DFT results

Task: estimate the DFT (r2SCAN) result for Ba₅Ca [C2/m].
Answer: Ba 5p electron count per atom (filled states) 6.0 and Ba 5p-band center vs. E_F (occupied states) -14.77 eV

Q: What does DFT (r2SCAN) give for Ru₄Ga₃B₂ [P4/mmm]?
A: The Ru 4d electron count per atom (filled states) is 7.4, the Ru 4d-band center vs. E_F (occupied states) is -2.94 eV, the Ga 4s electron count per atom (filled states) is 0.9, the Ga 4s-band center vs. E_F (occupied states) is -8.27 eV, the Ga 4p electron count per atom (filled states) is 2.0 and the Ga 4p-band center vs. E_F (occupied states) is -4.89 eV.

Q: What does DFT (r2SCAN) give for HoTl [Pm-3m]?
A: The mean atomic volume is 26.4 Å^3/atom.
As measured, it has a volume of 25.74 Å³/atom (diffraction).

Q: What does DFT (r2SCAN) give for CoNi₇Si₈ [P-1]?
A: The ⟨q_Bader⟩(Co) is -0.58 e, the ⟨q_Bader⟩(Ni) is -0.52 e and the ⟨q_Bader⟩(Si) is 0.52 e.

Task: estimate the DFT (r2SCAN) result for NaLa(CO₃)₂ [Pmc2₁].
Answer: stiffness coefficient c44 37.2 GPa, stiffness coefficient c55 29.9 GPa and stiffness coefficient c66 23.1 GPa

Q: What does hybrid DFT (HSE06) give for Li₆Rh₂O₇ [P-1]?
A: The largest magnitude of the magnetisation integrated over one Rh-centred atomic sphere is 0.55 μB and the largest magnitude of the magnetisation integrated over one O-centred atomic sphere is 0.34 μB.

Q: What does DFT (r2SCAN) give for Nb4AuSiC2 [P-6m2]?
A: The mean Bader basin volume V_Bader of Nb is 12.9 Å3, the mean Bader basin volume V_Bader of Au is 23.3 Å3, the mean Bader basin volume V_Bader of Si is 18.5 Å3 and the mean Bader basin volume V_Bader of C is 11.4 Å3.

Q: What does DFT (r2SCAN) give for La₃Pd₈Zn [R3m]?
A: The 5d-projected local density of states at the Fermi level per eV per lanthanum atom is 0.48, the 4f-projected local density of states at the Fermi level per eV per lanthanum atom is 0.051, the 4d-projected local density of states at the Fermi level per eV per palladium atom is 0.16 and the 3d-projected local density of states at the Fermi level per eV per zinc atom is 0.003.